Computed values

- MnCoNi2 (space group Pmm2, No. 25), (001) in-plane biaxial strain of -4.5%: GGA-PBEsol D(E) averaged from about 0.4 eV below to about 0.4 eV above EF 1.278 states/eV per atom, spin polarization near EF 26.60 %, maximum atom-resolved spin moment 2.756 μB, mean in-plane normal stress in the tension-positive convention -17.22 GPa
- YZr2Ni3Al3 (space group Imm2), +2.4% biaxial strain in the (001) plane: DFT-LDA D(E) averaged from about 0.4 eV below to about 0.4 eV above EF 0.640 states/eV per atom
- linnaeite (tricobalt tetrasulfide), (001) in-plane biaxial strain of +2.25%: r2SCAN meta-GGA volume 14.4 A^3/atom [experiment: unstrained Co3S4 (Fd-3m): volume = 14.91 Å³/atom (diffraction)]
- Pt4AgCuIn2 (space group P4/mmm): r2SCAN meta-GGA calculated band gap 0.00 eV